* monoclinic AlAsSi (Cm, No. 8): rev-vdW-DF2 computed band gap 1.20 eV
* CdHfN2 (R-3m), +0.8% biaxial strain in the (0001) plane: DFT-r2SCAN computed band gap 2.10 eV
* hexagonal At2HLu (P6_3/mmc, No. 194), at p = 4 GPa: HSE06+D3 computed band gap 2.96 eV
* trigonal Be2Bi2LiNa (P-3m1, No. 164): TASK computed band gap 1.40 eV
* fcc Ag, (111) biaxial strain, ε = +1.5%: SCAN+rVV10 computed band gap 0.00 eV [measured: unstrained Ag (Fm-3m): band gap = 0 eV (a metal, no gap)]
* monoclinic ClF3H2Na2 (Pm, No. 6), (001) biaxial strain, ε = +3%: sX-LDA computed band gap 5.56 eV
* hexagonal MnO (P6_3mc, No. 186), keeping the CdO lattice: DFT-HSE06 computed band gap 0.70 eV [measured: unstrained MnO (Fm-3m): band gap = 3.6 eV (298 K)]
* trigonal Ca3STe2 (P-3m1, No. 164): HISS computed band gap 2.55 eV